Computed values

Formula	Symmetry	Case	Method	Remark	Volume [Å^3/atom]	experimental value
tetragonal Li2In	I4/mmm	-	optB88-vdW	-	19	-
orthorhombic La2OTe2	Ibam	-	AM05	-	27	-
hexagonal RbZnP	P63/mmc	-	MACE-MPA-0 (machine-learned potential)	-	27	-
Cs2AuBr	P4/mmm	-	PBEsol	-	38	-
orthorhombic TlPS3	Immm	-	HSE06	-	27	volume = 24.65 Å³/atom (diffraction)
YAlO3	R-3c	-	r²SCAN	-	10	YAlO3 (P63/mmc): volume = 12.34 Å³/atom (diffraction)
tetragonal Hf4GaSi	I422	-	BEEF-vdW	-	19	-
monoclinic Tl2InH3F6	C2/m	-	PET-MAD-S 1.6 (machine-learned potential)	-	19	-
KNaMg2Sn4O10F2	C2/m	-	r²SCAN	-	16	-
WO3	P-421m	-1.5% biaxial strain in the (001) plane	WC	-	14	unstrained WO3 (P21/c): volume = 13.22 Å³/atom (diffraction)
HfTe	P63mc	-	r²SCAN	-	28	-
LaYSeS	Cm	-	HSE12s	-	24	-
orthorhombic Al3BP2As2	Pmm2	-	PBEsol	-	19	-
monoclinic CoTe5	P2/m	-	LDA	-	27	-
tetragonal SrRhFeB2	I-4m2	-	r²SCAN	doubtful: a missing or small moment may come from starting with too little spin, or none	15	-
rhombohedral Mg2Cu3P	R-3m	-	HISS	-	14	-
rhombohedral ScAuO2	R-3m	+1% biaxial strain in the (0001) plane	PBEsol	-	14	-
monoclinic BaO4	P2/m	-	r2SCAN+D3(BJ)	-	15	-
tetragonal MoAu2Cu	P4/mmm	-	AM05	-	15	-
GaAl4N2As3	R3m	-	LDA	-	17	-
tetragonal CaTaIr	P4/nmm	-	PBEsol	-	23	-
tetragonal HfCu2	I4/mmm	-	PBEsol	-	15	-
alpha-TiPt	-	+2% biaxial strain in the (001) plane	SCAN+rVV10	-	15	unstrained TiPt (Pm-3m): volume = 16.26 Å³/atom (diffraction)
orthorhombic HgZn3S2Se2	Pmm2	-	LDA	-	22	-